Li2ReSe3 (R-3c, rhombohedral) by PBEsol => density of states within about 0.4 eV of the Fermi level 0.508 states/eV per atom
Mn2N3Pb (Cmcm, orthorhombic) by PBEsol => density of states within about 0.4 eV of the Fermi level 0.584 states/eV per atom
iridium(IV) oxide (Pa-3, cubic), +3% equibiaxial strain in (001) by PBEsol => density of states within about 0.4 eV of the Fermi level 0.634 states/eV per atom, energy relative to the unstrained cell 26.13 meV/atom, mean in-plane stress, positive in tension 14.41 GPa
Sc3ZrRu4 (C2/m) by HSE06 => density of states within about 0.4 eV of the Fermi level 0.463 states/eV per atom
FeIr3 (Pm-3m, cubic), +2.25% biaxial strain in (111), no Poisson relaxation by PBEsol => density of states within about 0.4 eV of the Fermi level 1.138 states/eV per atom, largest spin moment on one atom 2.540 μB, energy relative to the unstrained cell 30.11 meV/atom, mean in-plane stress, positive in tension 15.16 GPa
ordered SrNiSn0.5Si1.5 (Cm, monoclinic), [100] axis strained uniaxially by +0.75% by HISS => density of states within about 0.4 eV of the Fermi level 0.293 states/eV per atom, energy relative to the unstrained cell 0.394 meV/atom, uniaxial stress, positive in tension 0.866 GPa
Cr3S4 (R-3, rhombohedral), pressurized to 4 GPa by mBEEF => density of states within about 0.4 eV of the Fermi level 0.578 states/eV per atom
Pb5Se5Te (C2/m, monoclinic) by WC => density of states within about 0.4 eV of the Fermi level 0.643 states/eV per atom
Cu2PbS2Se (Cc, monoclinic) by r2SCAN => density of states within about 0.4 eV of the Fermi level 0.563 states/eV per atom, shear modulus (Hill average) 18.83 GPa, Young's modulus (Hill average) 51.41 GPa, Poisson's ratio (Hill average) 0.365, longitudinal speed of sound in a polycrystal 3.855 km/s, transverse speed of sound in a polycrystal 1.778 km/s
Ag6Al5Ti (Cmmm, orthorhombic) by WC => density of states within about 0.4 eV of the Fermi level 0.451 states/eV per atom
IrMo3PtRu (Amm2, orthorhombic) by LDA => density of states within about 0.4 eV of the Fermi level 0.798 states/eV per atom
ordered MoTaS2.5Te1.5 (P3m1, trigonal) by HSE06 (remark: doubtful) => density of states within about 0.4 eV of the Fermi level 0.211 states/eV per atom, spin polarisation near the Fermi level -33.62 %
Ba3O4Pt (R-3c, rhombohedral) by PBEsol => density of states within about 0.4 eV of the Fermi level 0.671 states/eV per atom
Mo4NiPt (P2/m, monoclinic) by HSE06 => density of states within about 0.4 eV of the Fermi level 0.619 states/eV per atom
Bi6O12Os (R-3, rhombohedral) by r2SCAN+rVV10 => density of states within about 0.4 eV of the Fermi level 0.317 states/eV per atom
AgAuIn6Ti8 (I4/mmm, tetragonal) by PBEsol => density of states within about 0.4 eV of the Fermi level 0.960 states/eV per atom
Co4Si4Zr3 (Immm, orthorhombic) by mBEEF => density of states within about 0.4 eV of the Fermi level 0.631 states/eV per atom
HfMgRh4Zn2 (I4mm, tetragonal) by r2SCAN => density of states within about 0.4 eV of the Fermi level 0.337 states/eV per atom, energy relative to the P4/mmm order with 100% unlike pairs -2.340 meV/atom
Ca2ClFeO3 (P4/nmm, tetragonal), +2% equibiaxial strain in (001) by r2SCAN => density of states within about 0.4 eV of the Fermi level 0.102 states/eV per atom, spin polarisation near the Fermi level -44.20 %, largest spin moment on one atom 4.008 μB, energy relative to the unstrained cell 6.701 meV/atom, mean in-plane stress, positive in tension 3.730 GPa; vs expt.: unstrained Ca2ClFeO3 (P4/nmm): ordered moment = 3.89 μB (for Fe, 4 K, neutron powder diffraction)
C2GeSc3 (P6_3/mmc, hexagonal), -2.25% biaxial strain in (11-20), no Poisson relaxation by r2SCAN => density of states within about 0.4 eV of the Fermi level 0.555 states/eV per atom, energy relative to the unstrained cell 11.91 meV/atom, mean in-plane stress, positive in tension -5.900 GPa
SrCaPt6Al4 (P6/mmm) by r2SCAN (remark: doubtful) => density of states within about 0.4 eV of the Fermi level 0.253 states/eV per atom
AuMg3Rh4 (I4_1/amd, tetragonal) by r2SCAN+rVV10 => density of states within about 0.4 eV of the Fermi level 0.808 states/eV per atom
Ag4Co3IrTe8 (R-3m) by r2SCAN-L => density of states within about 0.4 eV of the Fermi level 0.310 states/eV per atom
Mg2MnS8Sc3 (R-3m, rhombohedral), pressurized to 3 GPa by LDA => density of states within about 0.4 eV of the Fermi level 0.234 states/eV per atom, spin polarisation near the Fermi level 18.46 %, largest spin moment on one atom 3.579 μB
Ca3InNi8 (R3m, rhombohedral), pressurized to 5 GPa by SOGGA => density of states within about 0.4 eV of the Fermi level 0.813 states/eV per atom
CrPt12 (Im-3) by HSE06 (remark: not the ground state) => density of states within about 0.4 eV of the Fermi level 0.925 states/eV per atom, spin polarisation near the Fermi level 18.79 %, largest spin moment on one atom 2.895 μB
Mo3S8V (Imm2, orthorhombic) by r2SCAN+rVV10 => density of states within about 0.4 eV of the Fermi level 0.270 states/eV per atom
AgPSe (Pnma, orthorhombic), +0.8% equibiaxial strain in (001) by HSE06 => density of states within about 0.4 eV of the Fermi level 0.066 states/eV per atom
ordered In0.625Ga0.375As (C2/m, monoclinic) by LDA (remark: doubtful) => density of states within about 0.4 eV of the Fermi level 0.485 states/eV per atom
ordered VReS1.5Te2.5 (P3m1, trigonal) by rVV10 => density of states within about 0.4 eV of the Fermi level 0.699 states/eV per atom, spin polarisation near the Fermi level -3.89 %
dinickel phosphide (I4/mcm, tetragonal) by LDA => density of states within about 0.4 eV of the Fermi level 0.612 states/eV per atom
Magnéli phase O17Ti9 by GFN1-xTB (tight binding) => density of states within about 0.4 eV of the Fermi level 0.898 states/eV per atom